| crystal | space group | case | functional | computed band gap Eg [eV] | expt. |
|---|---|---|---|---|---|
| strontium hafnate | Cmcm | -2% biaxial strain in the (001) plane | HSE06 | 5.47 | unstrained SrHfO3 (cubic perovskite, Pm-3m): band gap 6.1 eV |
| LaCO | C2/m | - | HSE06 | 4.44 | - |
| indium tantalate | I4₁/a | on the lattice of BiTaO4 | evGW@r²SCAN | 3.89 | - |
| Mg₃Cu₃In | R3̄m | - | HISS | 0.00 | - |
| Cu₂HgSnSe₂Te₂ | Fmm2 | -0.5% uniaxial strain along [010] | v2-sregTM | 0.00 | - |
| Sn2Si3Ge3 | Pm | - | HSE06 | 0.50 | - |
| calcium metaniobate | C2/m | -0.5% biaxial strain in the (001) plane | HSEsol | 5.34 | - |
| HfTiTa₆Si₄ | Amm2 | - | HSE06 | 0.00 | - |
| Ag₂TiSe₃ | Imm2 | on the lattice of Ag2SnSe3 | PBEsol | 0.79 | - |
| MgZrIrTl | F-43m | - | CAM-B3LYP | 3.16 | - |
| TiTaWMo | Cmm2 | - | HSE06 | 0.00 | - |
| ZnAl2Se4 | I-42m | +2% biaxial strain in the (110) plane, other dimensions held | PBEsol | 1.80 | unstrained ZnAl2Se4 (I-4): band gap 3.52 eV (13 K, optical energy gap) |
| ZnAlAsS | R3m | -1.2% biaxial strain in the (0001) plane | SCAN | 1.76 | - |
| BaHOCl | P6₃mc | on the lattice of BaHOBr | HSE06 | 6.18 | - |
| Pd₂Si₃ | P6₃/mmc | +1.2% uniaxial strain along [0001] | LDA | 0.00 | - |
| MgVI4 | R-3m | +1.2% uniaxial strain along [11-20] | PBEsol+DMFT | 2.54 | - |
| TaNb₂AsP₂ | Imm2 | - | HSE06 | 0.00 | - |
| CsYS₂ | P6₃/mmc | - | LDA+U+SOC | 1.91 | - |
| ZnPd₂Cu | Fm3̄m | +1.6% biaxial strain in the (110) plane | r²SCAN+SOC | 0.00 | - |
| Mg3ZnO4 | P4/nmm | - | DD-RSH-CAM | 6.33 | - |
| Sr3Al2As4 | C2/c | -0.75% biaxial strain in the (100) plane | DD-PBE0 | 1.79 | - |
| ordered Sn₀.₂₅Ge₀.₇₅Te₂ | P4̄ | - | HSE06 | 0.51 | - |
| FeGaGe | F4̄3m | - | HSE06 | 0.00 | - |
| ordered InP₀.₅As₀.₅ | R3m | - | HSE06 | 0.77 | - |